Computed values

Q: What does PBEsol give for CoCuRu2 in Pmmm ((001) biaxial strain, ε = +1.5%) (remark: doubtful)?
A: The average volume per atom is 12 Å³/atom.

Task: estimate the PBEsol result for AlInO6Sc2 in P-6m2.
Answer: average volume per atom 12 Å³/atom

Q: What does MACE-MPA-0 (machine-learned potential) give for KLaO6Ti2 in Fm-3m?
A: The average volume per atom is 12 Å³/atom.

Task: estimate the r2SCAN+D3(BJ) result for BrKO3 in R3m.
Answer: average volume per atom 16 Å³/atom
When it is measured, the volume is 16.95 Å³/atom (diffraction).

Task: estimate the PET-OMAD-S (machine-learned potential) result for GeO6Si2 in C2 (+0.75% strain applied along the [001] axis).
Answer: average volume per atom 13 Å³/atom

Q: What does rigid-ion Morse (force field) give for O4SiSn in P2?
A: The average volume per atom is 15 Å³/atom.

Q: What does PBE give for Ba2O6SnTi in Pmm2?
A: The average volume per atom is 14 Å³/atom.

Q: What does MACE-MPA-0 (machine-learned potential) give for As3In4Sb in P-43m ((001) biaxial strain, ε = +1%)?
A: The average volume per atom is 32 Å³/atom.

Q: What does PBE give for Cd3In2O8Si in Cm?
A: The average volume per atom is 14 Å³/atom.

Task: estimate the PBE result for Ba3O9Ti2Zr in Cmmm.
Answer: average volume per atom 14 Å³/atom

Task: estimate the r2SCAN result for MoPt2-type VPt2 in Immm (+1.2% biaxial strain in the (100) plane).
Answer: average volume per atom 15 Å³/atom
In experiments on unstrained VPt2 (Immm), the volume is 14.39 Å³/atom (diffraction).

Q: What does PBEsol give for BaO6SnZr2 in P4/mmm (2 GPa)?
A: The average volume per atom is 14 Å³/atom.